Formula  Space group  System  Method  Theoretical smallest direct gap [eV]  experimental value
orthorhombic BiVSe4  Cmcm  -  SCAN  0.723  -
perovskite KMgF3  -  -  PBE  7.582  -
6H-SiC  -  initial space group P63mc  PBEsol  3.015  SiC (3C, F-43m): smallest direct gap 6.0 eV (298 K)
In6P5As  Cm  -  LDA  0.149  -
trigonal Y2GaN3  P-3m1  at 10 gigapascals  HSE06@PBE  2.891  -
orthorhombic Y3GeN3O2  Fmm2  -0.75% (001) biaxial strain  HSE06@PBE  3.731  -
rhombohedral LaYAl2O6  R32  -  r2SCAN  5.205  -
rhombohedral GeSe  -  -  optB88-vdW  0.658  GeSe (orthorhombic layered, Pnma): smallest direct gap 1.21 eV (300 K, photoreflectance)